Simulation summary

| formula | space group | functional | remark | volume [Å³ per atom] | measured |
|---|---|---|---|---|---|
| zinc blende beryllium sulfide | - | r2SCAN | - | 14.4 | - |
| monoclinic Ba₂CuTeO₆ | C2/m, monoclinic | BLYP | it relaxed far from the starting structure | 16.1 | Ba2CuTeO6 (I4/m): volume = 13.50 Å³/atom (diffraction) |
| diamond cubic Si | Fd-3m | HSE06+D3 | - | 19.6 | volume = 20.02 Å³/atom (298 K, diffraction) |
| α-sodium iridate | - | vdW-DF2 | - | 12.1 | - |
| rhombohedral Tl₂O (thallium(I) oxide) | R-3m, rhombohedral | r2SCAN | - | 23.8 | volume = 22.51 Å³/atom (diffraction) |
| tetragonal Cs₂Hg₆S₇ | P4₂nm, tetragonal | r²SCAN+D4 | - | 27.6 | volume = 27.62 Å³/atom (215 K, diffraction) |
| Rb3Sb2Br9 | P-3m1 | PBEsol | - | 35.8 | volume = 37.89 Å³/atom (diffraction) |
| rock salt ytterbium monosulfide | - | vdW-DF-cx | - | 20.7 | volume = 22.87 Å³/atom (diffraction) |